When AsCuGeTi (P4/nmm, No. 129) is calculated with r2SCAN, the electric field gradient Vzz at As is 9.53 ×10²¹ V/m², the asymmetry parameter η of the As EFG tensor is 0.00, the absolute value of the nuclear quadrupole coupling constant of arsenic is 71.6 MHz and the maximum arsenic nuclear quadrupole resonance (NQR) frequency is 35.8 MHz.

We ran r2SCAN on the Zn-Ga-Al compound ZnGa₂Al (P4/mmm, No. 123) and found that its reflectance at 450 nm is 92 %, its reflectance at 550 nm is 92 %, its reflectance at 633 nm is 91 % and its reflectance at 650 nm is 90 %.

We ran r2SCAN+rVV10 on BrMgS₂Sb (C2/m, No. 12) and found that its electric field gradient Vzz at Sb is -22.7 ×10²¹ V/m², its asymmetry parameter η of the Sb EFG tensor is 0.08, its absolute value of the nuclear quadrupole coupling constant of antimony is 298 MHz, its maximum antimony nuclear quadrupole resonance (NQR) frequency is 89.3 MHz, its electric field gradient Vzz at Br is -9.33 ×10²¹ V/m² and its asymmetry parameter η of the Br EFG tensor is 0.15.

When the Y-Cu-In compound YCuIn₄ (Cmcm, No. 63) is calculated with r2SCAN, the interband contribution to ε2 at 0.5 eV is 87, the interband contribution to ε2 at 0.75 eV is 79, the interband contribution to ε2 at 1 eV is 55, the interband contribution to ε2 at 1.25 eV is 38, the interband contribution to ε2 at 1.5 eV is 40 and the interband contribution to ε2 at 2 eV is 29.

When TiNbS₄ (titanium niobium sulfide) (P2/m, No. 10) is calculated with r2SCAN+rVV10, the electric field gradient Vzz at Ti is -2.95 ×10²¹ V/m², the asymmetry parameter η of the Ti EFG tensor is 0.24, the absolute value of the nuclear quadrupole coupling constant of titanium is 17.6 MHz, the maximum titanium nuclear quadrupole resonance (NQR) frequency is 3.75 MHz, the electric field gradient Vzz at Nb is -5.75 ×10²¹ V/m² and the asymmetry parameter η of the Nb EFG tensor is 0.18.

When La₈Bi₅Se (lanthanum bismuth selenide) (I4̄, No. 82) is calculated with r2SCAN+rVV10, the number of 5d electrons per lanthanum atom in filled states is 2.2, the DOS-weighted average of E − EF over occupied La 5d states is -1.99 eV, the number of 4f electrons per lanthanum atom in filled states is 0.1, the DOS-weighted average of E − EF over occupied La 4f states is -1.62 eV, the number of 6s electrons per bismuth atom in filled states is 1.5 and the DOS-weighted average of E − EF over occupied Bi 6s states is -10.90 eV.

We ran r2SCAN on TaSi₂ (tantalum silicide) (I4/mmm, No. 139) and found that its modulus of rigidity (G) is 154 GPa, its elastic modulus is 364 GPa, its Poisson's coefficient ν is 0.18, its theoretical density is 9.05 g cm⁻³, its K is 191 GPa and its universal anisotropy index A^U is 0.97. As measured, TaSi2 (P6422) has a shear modulus of 151 GPa (295 K, resonant ultrasound spectroscopy), a Young's modulus of 359 GPa (295 K, resonant ultrasound spectroscopy), a Poisson's ratio of 0.19 (295 K, resonant ultrasound spectroscopy) and a bulk modulus of 192.5 GPa (295 K, resonant ultrasound spectroscopy). As measured, TaSi2 (hexagonal, P6222) has a density of 9.14 g/cm³ (theoretical density).

We ran r2SCAN on the Mg-Ag-Ga compound Mg₅AgGa₆ (Immm, No. 71) and found that its electric field gradient Vzz at Ag is -1.85 ×10²¹ V/m² and its asymmetry parameter η of the Ag EFG tensor is 0.54.

When MnNiAs (manganese nickel arsenide) (Pnma, No. 62) is calculated with r2SCAN, the average Bader volume per Mn atom is 11.4 Å3, the average Bader volume per Ni atom is 12.0 Å3 and the average Bader volume per As atom is 18.1 Å3.

We ran r2SCAN+rVV10 on C₁₂H₈MnN₄S₂ (C2/c, No. 15) and found that its calculated minimum direct band gap is 1.53 eV.

When Pb₂AcUS₆ (lead actinium uranium sulfide) (R3, No. 146) is calculated with r2SCAN+rVV10, the largest on-site spin moment (sphere-integrated) is 1.21 μB.

When CsRb₂Au₃Sb₂ (cesium rubidium gold antimonide) (R3̄m, No. 166) is calculated with r2SCAN+rVV10, the bulk-to-shear modulus ratio is 2.13, the longitudinal acoustic velocity is 2.25 km/s, the transverse acoustic velocity is 1.21 km/s, the average sound velocity is 1.35 km/s, the θ_Debye is 125 K and the minimum lattice thermal conductivity is 0.25 W/(m K).

When HfNbIr6 (P4/mmm) is calculated with r2SCAN, the density of states at the Fermi level with spin-orbit coupling is 0.48 per eV per atom and the SOC-corrected cohesive energy is 7.11 eV/atom.

When the Sr-Ag-Sn compound Sr₂Ag₂Sn₃ (C2/m, No. 12) is calculated with r2SCAN, the average Bader volume per Sr atom is 21.1 Å3, the average Bader volume per Ag atom is 26.6 Å3 and the average Bader volume per Sn atom is 32.1 Å3.

When the Ru-Cu-Ga compound Ru₅CuGa₆ (Immm, No. 71) is calculated with r2SCAN, the interband contribution to ε2 at 0.5 eV is 76, the interband contribution to ε2 at 0.75 eV is 36, the interband contribution to ε2 at 1 eV is 20, the interband contribution to ε2 at 1.25 eV is 16, the interband contribution to ε2 at 1.5 eV is 18 and the interband contribution to ε2 at 2 eV is 17.

We ran r2SCAN on CPTiV (P3̄m1, No. 164) and found that its number of 3p electrons per phosphorus atom in filled states is 3.7 and its DOS-weighted average of E − EF over occupied P 3p states is -4.02 eV.

We ran r2SCAN on Ba₂O₇Sb₂ (Imma, No. 74) and found that its bulk modulus K is 139 GPa.

When Rb₃PbCr₂Br₉ (rubidium lead chromium bromide) (Cm, No. 8) is calculated with r2SCAN+U+rVV10, the electric field gradient Vzz at Pb is -5.64 ×10²¹ V/m² and the asymmetry parameter η of the Pb EFG tensor is 0.65.

When SrLu₂O₄ (strontium lutetium oxide) (Pnma, No. 62) is calculated with r2SCAN shifted to the HSE06 gap, the lowest photon energy with direct absorption coefficient α_dir ≥ 1 μm⁻¹ is 5.94 eV, the calculated excess of the optical onset over the energy gap is 0.64 eV, the lowest photon energy with direct absorption coefficient α_dir ≥ 10 μm⁻¹ is 6.34 eV, the α_direct at λ = 589 nm is 0.00 per μm and the ideal solar cell efficiency for a 0.5 μm thick absorber with direct absorption only is 0.0 %.

When the Ca-Co-In-Sn compound Ca₃CoIn₃Sn₂ (P6̄2m, No. 189) is calculated with r2SCAN, the average Bader volume per Ca atom is 14.6 Å3, the average Bader volume per Co atom is 19.2 Å3, the average Bader volume per In atom is 27.7 Å3 and the average Bader volume per Sn atom is 38.3 Å3.

When Zr₂V₃Si₄ (zirconium vanadium silicide) (P2₁/c, No. 14) is calculated with r2SCAN, the average volume per atom is 14.9 A^3/atom.

We ran r2SCAN+rVV10 on GeSe₃Ti (Pnma, No. 62) and found that its calculated bandgap is 0.21 eV.

We ran r2SCAN on the Ni-Pd-Pt-In compound NiPdPtIn (F4̄3m, No. 216) and found that its Ni 3d partial density of states at the Fermi level per eV per Ni atom is 1.22, its Pd 4d partial density of states at the Fermi level per eV per Pd atom is 0.31, its Pt 5d partial density of states at the Fermi level per eV per Pt atom is 0.37, its In 5s partial density of states at the Fermi level per eV per In atom is 0.040 and its In 5p partial density of states at the Fermi level per eV per In atom is 0.30.

When the Ca-Cu-Al compound Ca₃Cu₄Al₄ (I4̄3m, No. 217) is calculated with r2SCAN, the lightness (L*) is 83, the a* is -1, the CIE b* is 3 and the C* value in CIELAB color space is 3.

When Ni₂MnTe₆ (nickel manganese telluride) (C2/m, No. 12) is calculated with r2SCAN+rVV10, the average Bader volume per Ni atom is 12.2 Å3, the average Bader volume per Mn atom is 12.2 Å3 and the average Bader volume per Te atom is 31.2 Å3.

When KTlSb2O4 (C2) is calculated with r2SCAN, the average volume per atom is 20.4 A^3/atom.

We ran r2SCAN on the Sc-Ag-Sn compound Sc₃Ag₂Sn₄ (C2/m, No. 12) and found that its absorption cross section per unit volume of a small sphere in water from 400 to 700 nm is 16 μm²/μm³ and its absorption cross section per unit volume of a small sphere in water from 700 to 1350 nm is 5.1 μm²/μm³.

We ran r2SCAN on the Na-Cd-Pb compound Na₂CdPb (F4̄3m, No. 216) and found that its ε′(633 nm) is 25 and its ε2 at 633 nm is 33.

When the Ti-Zn-Al compound Ti₃Zn₂Al₂ (Immm, No. 71) is calculated with r2SCAN, the Zn–Zn nearest-neighbor distance is 2.40 Å, the nearest-neighbour bond length d(Zn–Al) is 2.47 Å, the nearest-neighbour bond length d(Ti–Al) is 2.73 Å and the nearest-neighbour bond length d(Ti–Zn) is 2.83 Å.

We ran r2SCAN on the Nb-Be compound Nb₃Be₂ (P4/mbm, No. 127) and found that its electron population outside the atomic regions per formula unit is 0.74.

When ordered Sc₃SiTe₁.₅Se₀.₅ (C2/m, No. 12) is calculated with r2SCAN, the lightness (L*) is 67, the a* is 4, the CIE b* is 2 and the C* value in CIELAB color space is 4.

We ran r2SCAN on Sr₂Ni₃ZnAs₄ (strontium nickel zinc arsenide) (P4̄m2, No. 115) and found that its Sr 4d partial density of states at the Fermi level per eV per Sr atom is 0.15, its Ni 3d partial density of states at the Fermi level per eV per Ni atom is 0.60, its Zn 3d partial density of states at the Fermi level per eV per Zn atom is 0.011, its As 4s partial density of states at the Fermi level per eV per As atom is 0.022 and its As 4p partial density of states at the Fermi level per eV per As atom is 0.30.